First-principles data

| Compound | Space group | System | Theory | Remark | Result | lab value |
|---|---|---|---|---|---|---|
| monoclinic BiSb3Se3Te3 | Cm, #8 | - | optB88-vdW | - | mean atomic volume 32.2 Å3/atom | - |
| orthorhombic In3Pb | Cmmm, #65 | - | PET-OMAD-S (machine-learned potential) | doubtful; without LO-TO splitting | ω_max(Γ) 104 cm^-1 | - |
| tetragonal WMoO6 | P4/mmm, #123 | - | PET-MAD-S 1.6 (machine-learned potential) | - | bulk modulus K 219 GPa | - |
| Mg10ZnPb | P-62m | - | DFT-PBEsol | - | mean atomic volume 22.1 Å3/atom | - |
| hexagonal gallium phosphide | P63/mmc, #194 | - | PBE+D4 | - | mean atomic volume 16.7 Å3/atom | GaP (F-43m): volume 20.24 Å³/atom (diffraction) |
| NaLi2F3 | I4/mmm | - | DFT-PBE | - | G_H 32.24 GPa; Young's modulus (Voigt–Reuss–Hill average) 81.05 GPa; elastic stiffness constant C11 102.8 GPa; elastic stiffness constant C12 27.89 GPa; elastic stiffness constant C13 33.52 GPa | - |
| trigonal CrMoN2 | P-3m1, #164 | (0001)-plane biaxial strain: +2.4% | DFT (LDA) | doubtful | density of states within about 0.2 eV of the Fermi energy 0.670 states/eV per atom; avg. Fermi velocity v_F 4.255 10⁵ m/s; strain energy E_s 22.42 meV per atom; mean in-plane stress (negative in compression) 16.26 GPa | - |
| InGaTe2 | - | two-dimensional structure | PBE+D3(BJ) | - | lowest zone-centre optic mode frequency (negative when imaginary) 33.38 cm^-1 | - |